Formula, Symmetry, Theory, Result, experiment
BaLaAuSi3, "Fmmm, orthorhombic", DFT-r2SCAN, Drude plasma frequency 2.47 eV; root-mean-square Fermi velocity 3.26 ×10⁵ m/s; interconnect figure of merit ρλ 28.7 ×10⁻¹⁶ Ω m²; plasma frequency along the direction where it is lowest 1.91 eV; largest principal plasma frequency 2.81 eV; product of resistivity and electron mean free path along the most favourable axis 22.6 ×10⁻¹⁶ Ω m², -
Nb6CoGa2, "P-62m, hexagonal", DFT-r2SCAN, unscreened plasma energy of the conduction electrons 3.38 eV; minimum unscreened plasma energy over polarizations 2.44 eV; energy of the lowest plasmon mode 19.53 eV; solar absorptance at zero transmittance 40 %; T_vis of a 10 nm film 18 %; spectral extent of optical hyperbolicity 0.00 eV, -
SrPt2SnSb, "P2_1/m, monoclinic", DFT-r2SCAN, colour parameter L* 79; color coordinate a* 3; CIELAB b* 10; chroma (C*ab) 10, -
SrRhGa, "P4/nmm, tetragonal", DFT-r2SCAN, average Bader charge of Sr 1.30 e; average Bader charge of Rh -0.88 e; average Bader charge of Ga -0.41 e, -
Hf2Ni3CuGa2, "P3m1, trigonal", DFT-r2SCAN, ΔHf -0.55 eV atom⁻¹, -
Rb4US5, I4/m, r2SCAN+rVV10, ΔHf -1.46 eV atom⁻¹, -
ScIrZn2, I4/mmm, DFT-r2SCAN, intensity reflection coefficient at 450 nm 59 %; intensity reflection coefficient at 550 nm 47 %; intensity reflection coefficient at 633 nm 44 %; intensity reflection coefficient at 650 nm 43 %, -
CrB, Cmcm, DFT-r2SCAN, mean atomic volume 8.3 Å³/atom, volume 8.55 Å³/atom (diffraction)